{"formula": "MgZnSn", "sg": "F-43m", "xc": "PET-OMat-S (machine-learned potential)", "energy of formation [eV per atom]": -0.1}
{"formula": "CdSb2", "sg": "P4_32_12", "xc": "r2SCAN+D3(BJ)", "hole mass (harmonic mean over directions) [m_e]": 0.393}
{"formula": "CsCdTlF4", "sg": "I4mm", "case": "lattice fixed to that of CsMgTlF4", "xc": "HSE06", "lowest optical phonon at the zone centre (negative if imaginary) [cm⁻¹]": -33.33}
{"formula": "AuAlS2", "sg": "Ibam", "xc": "PET-OMat-S+D3(BJ) (machine-learned potential)", "volume [Å³ per atom]": 21}
{"formula": "Ga2Al3PN4", "sg": "R3m", "xc": "HISS", "density of states within about 0.2 eV of the Fermi level [states/eV per atom]": 0.027}
{"formula": "BaSrPtI", "sg": "P2_1/m", "xc": "HSE12", "volume [Å³ per atom]": 36}
{"formula": "Ca2MgTeO6", "sg": "C2/m", "xc": "HSE06", "theoretical smallest direct gap [eV]": 5.231}
{"formula": "Ti3Ir2NiAl3", "sg": "P-62m", "xc": "LDA", "volume [Å³ per atom]": 14}
{"formula": "Al2AsSb", "sg": "R3m", "xc": "GGA-PBEsol", "energy of formation [eV per atom]": -0.2}
{"formula": "Cr3Si-type Mo3Sn", "xc": "LDA", "energy of formation [eV per atom]": 0.0}
{"formula": "ZnIn2SiO6", "sg": "R-3", "xc": "r²SCAN", "lattice constant a [Å]": 5.263, "lattice constant c [Å]": 12.96, "density [g/cm³]": 6.715, "mean distance to the nearest neighbour [Å]": 1.887}
{"formula": "La6SbPSe4", "sg": "C2/m", "case": "lattice fixed to that of La6AsPSe4", "xc": "GGA-PBEsol", "remark": "without LO-TO splitting", "top optical phonon [cm⁻¹]": 251}
{"formula": "ordered CaS0.25Se0.75", "sg": "P4/mmm", "xc": "r²SCAN", "bulk modulus [GPa]": 54}
{"formula": "Zr2HfTi3O2", "sg": "Imm2", "xc": "r²SCAN", "mean distance from Hf to its 2 nearest neighbours [Å]": 2.166}
{"formula": "MgAu2Zn", "sg": "P4/mmm", "xc": "GGA-PBEsol", "lowest optical phonon at the zone centre (negative if imaginary) [cm⁻¹]": 57.83, "resistivity from phonons at 300 K (in the basal plane) [μΩ cm]": 7.327, "resistivity from phonons at 300 K (along c) [μΩ cm]": 7.371, "electron-phonon coupling constant λ": 0.455, "electrons' mean free path at 300 K [nm]": 13.47}
{"formula": "HfV2InC", "sg": "P4/mmm", "xc": "PBEsol+DMFT", "theoretical band gap [eV]": 0.0}
{"formula": "FeCo4Pd", "sg": "P3m1", "case": "on the lattice of FeCo4Ni", "xc": "HSE06", "theoretical band gap [eV]": 0.0}
{"formula": "BaPbIn2N2", "sg": "Imma", "xc": "HSE06", "energy of formation [eV per atom]": 0.1}
{"formula": "D0c Pt3Al", "xc": "r2SCAN+SOC", "energy of formation [eV per atom]": -0.7, "expt.": "Pt3Al (P4/mbm): formation enthalpy = -280 kJ/mol (quoted from the de Boer 1988 and Pretorius 1991 compilations)"}
{"formula": "Zr2CN", "sg": "P3m1", "xc": "GGA-PBEsol", "volume [Å³ per atom]": 12}
{"formula": "TaVRu2", "sg": "P4/mmm", "case": "lattice fixed to that of ZrVRu2", "xc": "r²SCAN", "mean distance to the nearest neighbour [Å]": 2.717, "mean distance from the Ta site to its 8 nearest neighbours [Å]": 2.717}
{"formula": "VSi", "sg": "P213", "case": "on the lattice of WSi", "xc": "SCAN", "theoretical band gap [eV]": 0.0}
{"formula": "NaHgInBr6", "sg": "P312", "xc": "GGA-PBEsol", "elastic constant C33 [GPa]": 20.73, "elastic constant C44 [GPa]": 4.84, "Poisson's ratio (Hill average)": 0.363, "longitudinal speed of sound in a polycrystal [km/s]": 2.256, "transverse speed of sound in a polycrystal [km/s]": 1.047, "elastic Debye temperature [K]": 112.3}
{"formula": "LuTiN2", "sg": "R-3m", "xc": "r2SCAN+SOC", "volume [Å³ per atom]": 11}
{"formula": "CaSe2", "sg": "C2/c", "xc": "OFR2", "volume [Å³ per atom]": 25}
{"formula": "Ta2Ti2Ir3Rh", "sg": "Fmmm", "case": "lattice fixed to that of Ta2Mn2Ir3Rh", "xc": "LDA", "density of states within about 0.2 eV of the Fermi level [states/eV per atom]": 0.945}
{"formula": "Hg2AgInSe4", "sg": "I-42m", "xc": "PET-OMAD-S (machine-learned potential)", "remark": "without LO-TO splitting", "top optical phonon [cm⁻¹]": 198}
{"formula": "TaPt2SSe5", "sg": "P3m1", "case": "(0001) biaxial strain, ε = -1.6%", "xc": "rVV10", "remark": "without LO-TO splitting", "top optical phonon [cm⁻¹]": 306}
{"formula": "KLaTe2", "sg": "R-3m", "xc": "PET-MAD-S 1.6 (machine-learned potential)", "mean lattice thermal conductivity at 300 K [W/(m K)]": 2.396, "lattice thermal conductivity across the c axis at 300 K [W/(m K)]": 2.875, "lattice thermal conductivity along the c axis at 300 K [W/(m K)]": 1.436, "mean lattice thermal conductivity at 300 K with a single isotope of each element [W/(m K)]": 2.433}
{"formula": "W2NiAl3", "sg": "R-3m", "case": "under uniaxial strain of -4.5% in the [0001] direction", "xc": "r²SCAN", "mean transverse strain [%]": 1.141}
{"formula": "LaLiSTe", "sg": "R-3m", "case": "+1.5% biaxial strain in the (10-10) plane", "xc": "HSE06", "theoretical band gap [eV]": 2.9}
{"formula": "VGeBi", "sg": "I4mm", "xc": "r²SCAN", "volume [Å³ per atom]": 20}